First-principles data

Formula & Space group & Case & measured & Theory & Remark & Result \\
\hline
ordered CdSe0.25Te0.75 & Pc, no. 7 & As at the Te position (AsTe) (site 2 of 3), on 1 of 12 sublattice sites & - & HSE06 hybrid DFT & - & calculated width of the largest electronic gap close to EF 1.167 eV; calculated HOMO-LUMO gap 0.000 eV \\
tetragonal barium titanate & P4mm, no. 99 & W at the Ti position (WTi), on 1 of 8 sublattice sites & undoped BaTiO3 (P4mm): band gap 3.2 eV & revM06 & - & calculated width of the largest electronic gap close to EF 3.756 eV; calculated HOMO-LUMO gap 0.000 eV \\
wurtzite zinc sulfide & P6_3mc, no. 186 & - & band gap 3.91 eV (2H, 2 K, gap at Gamma) & HSE06 hybrid DFT & - & calculated width of the largest electronic gap close to EF 3.442 eV; calculated HOMO-LUMO gap 3.442 eV \\
AlPS3Se & P1 & Cl substituting for S (site 2 of 3), 1 in 18 & - & HSE06 hybrid DFT & - & calculated width of the largest electronic gap close to EF 1.448 eV; calculated HOMO-LUMO gap 1.448 eV; net spin magnetic moment per cell 1 μB; largest local spin magnetic moment μ_spin 0.256 μB \\
bixbyite indium oxide & Ia-3, no. 206 & Pt at the In position (PtIn) (site 1 of 2), on 1 of 16 sublattice sites & undoped In2O3 (bixbyite, Ia-3): band gap 2.9 eV & r2SCAN meta-GGA & - & calculated width of the largest electronic gap close to EF 1.218 eV; calculated HOMO-LUMO gap 0.000 eV \\
ordered Rb1.5Na0.5MoO4 & P-3m1, no. 164 & W at the Mo position (WMo), on 1 of 6 sublattice sites & undoped Rb1.5Na0.5MoO4 (P-3m1): optical gap 4.84 eV (UV-vis-NIR diffuse reflectance edge) & HSE06 hybrid DFT & - & calculated width of the largest electronic gap close to EF 6.138 eV; calculated HOMO-LUMO gap 6.138 eV \\
O8SiSrV2 & P-3, no. 147 & neutral O vacancy defect (Va_O) (3-fold site), 36-atom host supercell & - & r2SCAN0 & doubtful & calculated width of the largest electronic gap close to EF 3.695 eV \\
melilite-type Ge2OS6Sr2Zn & - & N at the S position (NS) (next to 1 Ge), on 1 of 12 sublattice sites & undoped Ge2OS6Sr2Zn (P-421m): band gap 3.0 eV (optical) & r2SCAN meta-GGA & - & calculated width of the largest electronic gap close to EF 1.594 eV; calculated HOMO-LUMO gap 1.594 eV \\
CaCdCl2H2O2 & P3m1, no. 156 & neutral H vacancy defect (VH) (site 2 of 2), 32-atom host supercell & - & HSE06 hybrid DFT & - & calculated width of the largest electronic gap close to EF 3.070 eV; calculated HOMO-LUMO gap 3.070 eV; net spin magnetic moment per cell 1 μB; largest local spin magnetic moment μ_spin 0.908 μB \\
Au3Se4Ta & P-43m, no. 215 & neutral Au vacancy defect (VAu), 32-atom host supercell & - & r2SCAN meta-GGA & - & calculated width of the largest electronic gap close to EF 0.774 eV; calculated HOMO-LUMO gap 0.000 eV \\
O6Ti2Zr & C2, no. 5 & - & - & B3LYP & - & calculated width of the largest electronic gap close to EF 5.690 eV; calculated HOMO-LUMO gap 5.690 eV \\
InGa7P5As3 & Pm & Si substituting for Ga (site 2 of 7), 1 in 28 & - & GGA-PBEsol & - & calculated width of the largest electronic gap close to EF 0.772 eV; calculated HOMO-LUMO gap 0.000 eV \\